1. DyNiGa3 (Cmcm, #63): GGA-PBE volume 17.6 Å³/atom
2. alpha-tungsten diphosphide, ε_biax = +1% in the (100) plane: GGA-PBEsol volume 14.6 Å³/atom; vs experimental value: unstrained WP2 (C2/m): volume = 14.60 Å³/atom (diffraction)
3. aluminium (P6/mmm, #191): PET-OMat-S (machine-learned potential) volume 17.1 Å³/atom; vs experimental value: Al (Fm-3m): volume = 16.41 Å³/atom (diffraction)
4. PrBi2O4I (P4/mmm), at 8 GPa: PBE+U largest spin moment on one atom 1.906 μB
5. RbLiBi2O4 (C2, #5): PBE+D4 (remark: doubtful: it relaxed to a cell whose proportions differ from the given one's by over 8%) volume 19.6 Å³/atom
6. SnPtS2Se2 (Pm, #6): PET-OMat-S (machine-learned potential) (remark: doubtful: it includes the strain energy of another functional's geometry) energy of formation -0.35 eV/atom
7. TeMoO6 (I4/m, #87): GGA-PBE mean electron mass 0.32 m_e
8. Ga3N2As (P3m1, #156): MS2 density of states within about 0.2 eV of the Fermi level 0.101 states/eV per atom
9. VNbC2 (P-6m2, #187), under 10 GPa pressure: GGA-PBE change in volume -3.454 %
10. Pb6C5Ge (P3m1, #156): r2SCAN+rVV10 (remark: doubtful: it includes the strain energy of another functional's geometry) energy of formation 1.30 eV/atom
11. silver tantalate (R-3c, #167): GGA-PBE calculated band gap 1.95 eV
12. K2BiSbO6 (R3, #146): GGA-PBEsol volume 16.5 Å³/atom